Simulation summary

At the PBEsol level, Te substituting for P in BaPt2P (I41/amd) (1 in 8) shows a ΔE_sub of 0.63 eV.
According to vdW-DF-C09, a sheet of Sn2TeSe6 (C2/m) (1 layer) has a formation energy from the elements of -0.16 eV/atom.
According to r2SCAN, Ti5Nb3C4 (Cm) has a density of states within about 0.4 eV of the Fermi energy of 0.606 states/eV per atom.
At the r2SCAN level, the (100) facet of La4CoTe2 (I4/mmm) (4.8 Å film) shows a density of states within about 0.2 eV of the Fermi energy of 1.141 states/eV per atom.
According to r2SCAN+rVV10, neutral zinc on the magnesium site (ZnMg) in MgZn2O3 (P-3m1) (48-atom cell) has a calculated maximum gap around the Fermi energy of 2.206 eV and a calculated electronic gap between occupied and empty levels of 2.206 eV. Experiment gives MgZn2O3 (alloy, P63mc) a band gap of 3.99 eV (film, optical transmission).
At the PBEsol+DMFT level, a neutral Ru vacancy in RuNi6Zn (P4/mmm) (32-atom cell) shows a max. long-lived d moment (PM state) of 0.443 μB and a largest instantaneous d-shell magnetic moment of 1.582 μB.
According to r2SCAN, a nanosheet of CoFCl (P21/m) (2 layers) has an average electron effective mass of 6.81 mₑ.
At the PBEsol level, a (111) thin film of CoPt3 (about 11 Å thick) shows a cell parameter a of 5.417 Å, a mean nearest-neighbour distance of 2.657 Å and a distance between the outermost atomic planes of 8.840 Å.